Simulation summary

Calculations on a sheet of Ag2BrI in P63mc (3 layers) with r2SCAN+D3(BJ) yield a computed smallest direct gap of 1.332 eV.
With HSE06, we obtain for Cs2CuAuI6(100) in I4/mmm (12.1 Å slab) a computed smallest direct gap of 1.411 eV.
With HSE06, we obtain for Ag2SiSe3(010) in P21/c (10.3 Å slab) a computed smallest direct gap of 2.594 eV.
Calculations on the (11-20) surface of WC-type ZrSe in P-6m2 (15.9 Å film) with r²SCAN (remark: doubtful: the gap is so narrow that the bands may be crossed or inverted) yield a computed smallest direct gap of 0.203 eV.
With N12-SX, we obtain for CdS in R3m a computed smallest direct gap of 2.275 eV. Experimentally, CdS (hexagonal, P63mc) has a band gap of 2.42 eV.
With HSEsol, we obtain for CsThS2F(010) in P21/m (10.4 Å slab) a computed smallest direct gap of 2.853 eV.
With HSE06, we obtain for a sheet of GeAs2Te4 in R-3m (2 layers) a computed smallest direct gap of 0.710 eV and a hole mass (harmonic mean over directions) of 0.200 m_e.
With GW (G₀W₀@r2SCAN), we obtain for the (10-10) surface of Cd2ZnSe3 in P31m (6.3 Å film) a computed smallest direct gap of 3.837 eV. Experimentally, bulk Cd2ZnSe3 (alloy, P63mc) has a band gap of 1.99 eV (295 K, photoluminescence).
Calculations on the (100) surface of Rb2CuAuCl2Br4 in I4/mmm (11.1 Å film) with r²SCAN yield a computed smallest direct gap of 0.474 eV.
With LDA, we obtain for CdZn3S4(010) in Cm (3.9 Å slab) a computed smallest direct gap of 2.877 eV. As measured, Cd0.25Zn0.75S (alloy, P63mc) has a band gap of 3.2 eV (film, optical absorption).
With PBEsol+D3(BJ), we obtain for alpha-cristobalite GeO2 in P41212 a computed smallest direct gap of 3.474 eV. Experimentally, GeO2 (rutile, P42/mnm) has a band gap of 4.6 eV.
With HSE06, we obtain for Na2Li2PbSb2(10-11) in R-3m (8.4 Å slab) a computed smallest direct gap of 0.911 eV.
Calculations on Pb4GeSe5(100) in I4 (9.5 Å slab) with PBEsol yield a computed smallest direct gap of 0.924 eV. In the lab, bulk Pb4GeSe5 (alloy, Fm-3m) shows a band gap of 0.35 eV (300 K).
With WC, we obtain for SrSn2Se3(10-10) in P-3m1 (14.8 Å slab) a computed smallest direct gap of 0.570 eV.
Calculations on Ga2SSe2(010) in Cm (7.5 Å slab) with HSE12s yield a computed smallest direct gap of 3.227 eV.
With r²SCAN, we obtain for NaCaCoH6(110) in F-43m (7.3 Å slab) a computed smallest direct gap of 2.378 eV.
Calculations on corundum-type In2S3(10-10) (7.6 Å slab) with HSE06 yield a computed smallest direct gap of 2.518 eV. As measured, bulk In2S3 (β, I41/amd) has a smallest direct gap of 2.0 eV (300 K, optical).
With HSE06, we obtain for Zn2AlNO2(100) in Cmc21 (9.5 Å slab) a computed smallest direct gap of 3.455 eV.
Calculations on MgCd3S2Te2(010) in Cm (8.7 Å slab) with HSE06 yield a computed smallest direct gap of 2.651 eV.
With HISS, we obtain for double perovskite Sr2LuNbO6(010) (11.6 Å slab) a computed smallest direct gap of 5.247 eV.
With r²SCAN, we obtain for the (11-20) surface of LiBeAs in P63mc (7.7 Å film) a computed smallest direct gap of 1.466 eV.
With MGGAC, we obtain for Cs2SeF4Cl2 in I4/m a computed smallest direct gap of 3.357 eV.
With HSE06+D3, we obtain for a free-standing 2D crystal of BiSb2GaTe6 in Cm (number of layers: 2) a computed smallest direct gap of 0.816 eV.
With HSE06, we obtain for the (010) surface of AgZnGaS3 in Cm (5.7 Å film) a computed smallest direct gap of 2.991 eV.